IrAgCu₂ (P2/m)
functional: MACE-MPA-0 (machine-learned potential)
Hill-averaged shear modulus GH: 51.35 GPa
VRH Young's modulus: 139.3 GPa
polycrystalline Poisson's ratio ν (Hill average): 0.356
longitudinal acoustic velocity (polycrystalline average): 4.286 km s⁻¹
vt (polycrystal): 2.027 km s⁻¹
Debye temperature (elastic): 280.5 K

Hf₄TiS₄Se₆ (P3m1)
functional: rev-vdW-DF2
mean atomic volume: 23.1 A^3/atom

MgMnF₆ (Fm3̄m), spin-parallel state
functional: PBEsol
mean atomic volume: 13.5 A^3/atom

C₁₂H₁₂N₂Te₂ (P1̄), external pressure of 1.5 GPa
functional: PET-OMAD-S+D3(BJ) (machine-learned potential)
mean atomic volume: 9.7 A^3/atom
measured: C12H12N2Te2 (P-1) at ambient pressure: volume 11.63 Å³/atom (93 K, diffraction)

PdPt₃Si₄ (Cc)
functional: HISS
density of states N(E) averaged over approximately EF ± 0.4 eV: 0.192 states/eV per atom

MnFe₂Co₄Pt₂ (P3m1), -2% (0001) biaxial strain
functional: PBEsol
mean atomic volume: 11.8 A^3/atom

Mn₂Al (I4/mmm)
functional: optPBE-vdW
Debye temperature (elastic): 637.6 K

Sc₅SiTe₄ (I4/m)
functional: PBEsol
density of states N(E) averaged over approximately EF ± 0.2 eV: 0.594 states/eV per atom
Hill-averaged shear modulus GH: 37.79 GPa
VRH Young's modulus: 95.99 GPa
C11: 136.1 GPa
C12: 41.44 GPa
C13: 23.47 GPa

RuRh3Co2 (P3m1)
functional: PET-OMat-S (machine-learned potential)
enthalpy of formation: 0.09 eV atom⁻¹

perovskite YScO₃
functional: GW (G0W0 from r2SCAN)
calculated bandgap energy: 6.80 eV
measured: YScO3 (amorphous): band gap 6.0 eV (film)

33R-SiC (R3m), -1.2% biaxial strain in the (10-10) plane
functional: r2SCAN
c-axis lattice parameter: 82.07 angstrom
crystal density: 3.291 g/cm3
average nearest-neighbour interatomic distance: 1.870 angstrom
shortest Si nearest-neighbour distance: 1.869 angstrom
distance from Si to its farthest first-shell neighbor: 1.881 angstrom
lattice strain perpendicular to the (101̄0) planes: 0.379 %
measured: unstrained SiC (33R, R3m): a = 3.08, c = 83.1 Å; unstrained SiC (moissanite, hexagonal, Z = 6, P63mc): density 3.218 g/cm³

FeTl₃ (P4₂/mnm)
functional: AM05
density of states N(E) averaged over approximately EF ± 0.4 eV: 0.611 states/eV per atom
spin polarisation near the Fermi level: -10.22 %
maximum site-projected spin moment: 2.483 Bohr magnetons

Be₂AlGaSi₂N₆ (P1)
functional: r2SCAN+D3(BJ)
remark: doubtful: it includes the strain energy of another functional's geometry
enthalpy of formation: -1.28 eV atom⁻¹

Sr₂HgAsSb (Cmc2₁)
functional: HSE06
calculated bandgap energy: 0.46 eV

Ba₃Sr₃SnPb₂Ge₃ (C2)
functional: r2SCAN
calculated bandgap energy: 0.00 eV

Re₃Si (Fm3̄m)
functional: optB86b-vdW
bulk modulus K: 322 GPa